{"formula": "1T-HfS₂", "case": "nanosheet, N = 4 layers", "xc": "LDA", "conduction band minimum below the vacuum level [eV]": 5.51}
{"formula": "Bi2O2Se", "sg": "I4/mmm", "case": "(101) surface, 11.0 Å film", "xc": "PBE0@PBE", "conduction band minimum below the vacuum level [eV]": 2.63}
{"formula": "Ge", "case": "(0 0 1) surface plane, hydrogen-terminated film, 4.3 Å thick", "xc": "HSEsol", "conduction band minimum below the vacuum level [eV]": 3.04}
{"formula": "ScInGa₂O₆", "sg": "P-3m1, no. 164", "case": "(10-10) surface plane, 8.6 Å thick", "xc": "GGA-PBE", "conduction band minimum below the vacuum level [eV]": 4.49}
{"formula": "SnPb₂S₃", "sg": "I4/mmm, no. 139", "case": "(1 1 0) surface plane, 8.9 Å thick", "xc": "GGA-PBE", "conduction band minimum below the vacuum level [eV]": 3.52}
{"formula": "Na₂S", "sg": "Pnma, no. 62", "case": "(0 1 0) surface plane, 6.5 Å thick", "xc": "HSE", "conduction band minimum below the vacuum level [eV]": 2.08}
{"formula": "In5P4As", "sg": "I-4m2", "case": "(100) surface, 6.4 Å film", "xc": "revPBE+D3(BJ)", "conduction band minimum below the vacuum level [eV]": 4.36}
{"formula": "InAlO₃", "sg": "P6₃/mmc, no. 194", "case": "(10-10) surface plane, 5.6 Å thick", "xc": "GGA-PBEsol", "conduction band minimum below the vacuum level [eV]": 4.53}
{"formula": "alpha-GeTe", "sg": "R3m, no. 160", "case": "(11-20) surface plane, 16.6 Å thick", "expt.": "GeTe (R3m): electron affinity 4.2 eV (2e+20 carriers per cm³, from Al-Al2O3-GeTe junction, tunnelling)", "xc": "GGA-PBEsol", "conduction band minimum below the vacuum level [eV]": 4.14}
{"formula": "Al5P2As3", "sg": "R3m", "case": "(11-20) surface, 8.0 Å film", "xc": "GGA-PBE", "conduction band minimum below the vacuum level [eV]": 4.26}
{"formula": "alpha-cristobalite SiO₂", "case": "(0 0 1) surface plane, 8.9 Å thick", "expt.": "SiO2 (amorphous): electron affinity 0.9 eV (300 K, approximate)", "xc": "GGA-PBEsol", "conduction band minimum below the vacuum level [eV]": 4.64}
{"formula": "Cd₄SSeTe₂", "sg": "R3m, no. 160", "case": "(11-20) surface plane, 4.4 Å thick", "xc": "HSE", "conduction band minimum below the vacuum level [eV]": 3.32}
{"formula": "wurtzite CdTe", "sg": "P63mc", "case": "(10-10) surface, 15.9 Å film", "expt.": "CdTe (F-43m): electron affinity 4.28 eV", "xc": "r2SCAN+D4", "conduction band minimum below the vacuum level [eV]": 3.83}
{"formula": "MgZnO2", "sg": "R3m", "case": "(11-20) surface, 6.4 Å film", "xc": "AM05", "conduction band minimum below the vacuum level [eV]": 3.11}
{"formula": "HfSe2", "case": "sheet", "xc": "GGA-PBE", "conduction band minimum below the vacuum level [eV]": 4.94}
{"formula": "Na₂ClBr", "sg": "R-3m, no. 166", "case": "(10-10) surface plane, 10.8 Å thick", "xc": "HSE03", "conduction band minimum below the vacuum level [eV]": 2.31}
{"formula": "LiCl", "case": "(110)-oriented film, t ≈ 7 Å, outermost Li atoms replaced with Ag", "xc": "PW91", "conduction band minimum below the vacuum level [eV]": 4.04}
{"formula": "3R-MoS2", "sg": "R3m", "case": "sheet, 2 layers", "expt.": "MoS2 (P63/mmc): electron affinity 4 eV", "xc": "PBE0@PBE", "remark": "doubtful", "conduction band minimum below the vacuum level [eV]": 3.56}
{"formula": "Ga₃Te₂Se", "sg": "Cm, no. 8", "case": "nanosheet, 1-layer-thick film", "xc": "PBE+D3(BJ)", "conduction band minimum below the vacuum level [eV]": 3.55}
{"formula": "CsBiF6", "sg": "R-3", "case": "(11-20) surface, 8.0 Å film", "xc": "GGA-PBEsol", "conduction band minimum below the vacuum level [eV]": 6.21}
{"formula": "Mg3SSe2", "sg": "P-3m1", "case": "(10-10) surface, 13.1 Å film", "xc": "GGA-PBEsol", "conduction band minimum below the vacuum level [eV]": 3.67}
{"formula": "Sc₂AlN₃", "sg": "C2/m, no. 12", "case": "(1 0 0) surface plane, 13.8 Å thick", "xc": "GGA-PBEsol", "conduction band minimum below the vacuum level [eV]": 3.56}
{"formula": "Sr2HfO4", "sg": "Pbam", "case": "(010) surface, 5.2 Å film", "xc": "GGA-PBE", "conduction band minimum below the vacuum level [eV]": 1.59}
{"formula": "chalcopyrite CdSnAs2", "sg": "I-42d", "case": "(110) surface, 6.5 Å film", "expt.": "CdSnAs2 (I-42d): electron affinity 4.9 eV", "xc": "GGA-PBEsol", "conduction band minimum below the vacuum level [eV]": 4.75}